DFT results

## Cd3PBrI2 (Pm), +0.75% uniaxial strain along [010]
DFT (PBEsol) results
volume: 34.3 Å³ per atom

## Ta-Al compound TaAl3 (P4/mmm)
r2SCAN+SOC results
volume: 16.4 Å³ per atom
experiment: TaAl3 (I4/mmm): volume = 15.75 Å³/atom (293 K, diffraction)

## SnZrCl6 (R-3), +1.6% uniaxial strain along [0001]
PET-MAD-S 1.6 (machine-learned potential) results
volume: 28.2 Å³ per atom

## ordered Sr0.25Ca0.75O (P-43m)
DFT (PBEsol) results
volume: 18.3 Å³ per atom

## LaHgPO (P4/nmm)
SCAN+rVV10 results
volume: 19.5 Å³ per atom

## BeSe (beryllium selenide) (P-3m1)
r2SCAN+D3(BJ) results
volume: 18.2 Å³ per atom

## ordered Ba0.5Sr0.5AgSb (P-3m1)
DFT (PBEsol) results
volume: 28.8 Å³ per atom

## ordered Mg0.5Zn0.5S0.875Se0.125 (P3m1)
r2SCAN+SOC results
volume: 21.5 Å³ per atom

## ordered In0.5Al0.5Sb (P-4m2), -1.6% biaxial strain in the (001) plane
MS0 results
volume: 31.6 Å³ per atom

## Mg-La-Pt-Al compound MgLaPt2Al2 (P-3m1)
mBEEF results
volume: 19.5 Å³ per atom

## rutile SnO2 (P4_2/mnm), +0.8% uniaxial strain along [110]
AM05 results
volume: 12.3 Å³ per atom
experiment: unstrained SnO2 (P42/mnm): volume = 11.91 Å³/atom (diffraction)

## KLaGeF6 (P3)
PET-MAD-S 1.6 (machine-learned potential) results
volume: 15.5 Å³ per atom

## Ti-Ni-Al compound TiNiAl2 (P4/mmm)
LAK results
volume: 14.2 Å³ per atom

## 3R-MoSe2 (R3m), -3% uniaxial strain along [11-20]
r2SCAN+D3(BJ) results
volume: 20.1 Å³ per atom

## LaRuNiP2 (lanthanum ruthenium nickel phosphide) (I-4m2)
r2SCAN meta-GGA results
volume: 17.1 Å³ per atom

## Cr-Bi compound Cr3Bi2 (R-3m)
r2SCAN+rVV10 results
volume: 18.1 Å³ per atom

## CuIn (P63/mmc)
DFT (PBEsol) results
volume: 18.2 Å³ per atom

## Li3SbS4 (I-42m)
TPSSh results
volume: 21.7 Å³ per atom

## La-Pt-Ga compound La2PtGa (Amm2)
OFR2 results
volume: 25.6 Å³ per atom

## MgHgBeS3 (magnesium mercury beryllium sulfide) (Imm2)
r2SCAN+rVV10 results
volume: 20.4 Å³ per atom

## ThTlInF6 (thorium thallium indium fluoride) (P-6)
HSE06 hybrid DFT results
volume: 17.9 Å³ per atom

## Hf3TaN (Pm-3m)
PET-OMAD-S (machine-learned potential) results
volume: 17.1 Å³ per atom

## SrMg2Zn2Ga2 (R-3m)
PET-OMat-S (machine-learned potential) results
volume: 21.7 Å³ per atom

## HgPbS (Pmn21)
DFT (PBEsol) results
volume: 28.7 Å³ per atom